cubic UAl3 (uranium trialuminide) (Pm-3m), (111) face, 4.9 Å thick by hybrid DFT (HSE06) (remark: not the ground state) -> calculated E_gap 0.00 eV; vs lab value: bulk UAl3 (Pm-3m): band gap = 0 eV (a metal, no gap)